Computed values

[rev-vdW-DF2] GeSb2SeTe3 in R3m: volume per atom = 29.9 Å³/atom
[SevenNet-l3i5 (machine-learned potential)] Li2NbBiO6 in R-3, #148: volume per atom = 11.7 Å³/atom
[MACE-MPA-0 (machine-learned potential)] WC-type MoP: volume per atom = 14.2 Å³/atom; vs measured: volume 14.35 Å³/atom (diffraction)
[EAM (force field)] Ta2W in P4/mmm, #123: volume per atom = 17.2 Å³/atom
[PET-OMat-S (machine-learned potential)] ordered Hf0.5Zr0.5O2 in P2_1/c, #14: volume per atom = 12.9 Å³/atom
[PBE+D3(BJ)] GeCrTe3 in R-3, #148: volume per atom = 26.5 Å³/atom; vs measured: volume 27.36 Å³/atom (270 K, diffraction)
[DFT (PBE)] MoTe2 in Pa-3: volume per atom = 25.8 Å³/atom; vs measured: MoTe2 (P63/mmc): volume 24.96 Å³/atom (diffraction)
[MACE-MPA-0 (machine-learned potential)] PbSnSSe in R3m, #160: volume per atom = 27.6 Å³/atom
[DFT (r2SCAN)] Ti2RuCN2 in Imm2, #44: volume per atom = 9.9 Å³/atom
[DFT (PBE)] wurtzite AlAs in P6_3mc, #186: volume per atom = 23.5 Å³/atom; vs measured: AlAs (F-43m): volume 22.67 Å³/atom (diffraction)
[DFT (PBEsol)] VW2Si4Ge2 in Cm: volume per atom = 13.6 Å³/atom
[DFT (r2SCAN)] Ba2NaAgCu2O4 in P-1: volume per atom = 18.0 Å³/atom